First-principles data

Calculations on Sb2Se2Te (R3m) (-2.4% uniaxial strain along [1-100]) with HSE06+D3(BJ) yield a volume of 26.6 Å³/atom. In experiments on unstrained Sb2Se2Te (R3m), the volume is 28.79 Å³/atom (diffraction). Calculations on Ag2HgGeTe4 (I-4) with HSE06 yield an energy of formation of -0.20 eV/atom. With SevenNet-0 (machine-learned potential), we obtain for Nb2VRh (Ama2) a bulk modulus of 199 GPa. Calculations on ZnZrO3 (R3c) with PBEsol yield a shear modulus (Hill average) of 69.00 GPa, a Young's modulus (Hill average) of 182.6 GPa, an elastic constant C11 of 288.3 GPa, an elastic constant C12 of 150.1 GPa and an elastic constant C13 of 116.4 GPa. With GW (G0W0 from PBE), we obtain for SrCaAuSb (F-43m) a calculated smallest direct gap of 1.022 eV. With r2SCAN+rVV10, we obtain for ZrWSSe3 (P3m1) a lowest optical phonon at the zone centre (negative if imaginary) of 21.12 cm⁻¹. With r2SCAN+rVV10, we obtain for Mg4NiTl (I422) a volume of 19.9 Å³/atom. Calculations on LiLuC2O6 (R-3) (+2.4% uniaxial strain along [0001], other dimensions held) with r2SCAN+D4 yield an energy relative to the unstrained cell of 1.740 meV/atom and a uniaxial stress, positive in tension of 2.192 GPa. With HSE06, we obtain for NaAgF2 (P21/m) ([100] axis strained by +2%, remaining dimensions unchanged) a calculated smallest direct gap of 3.212 eV. Calculations on CdHgZn2S4 (R3m) with r²SCAN yield a calculated band gap of 1.05 eV. With GLLB-SC, we obtain for Cd4Zn2Se2Te3S (P1) (biaxially strained by +2% in the (100) plane) a calculated smallest direct gap of 1.441 eV. Calculations on MgGa2S3Se (P1) with PBEsol yield an energy of formation of -0.88 eV/atom.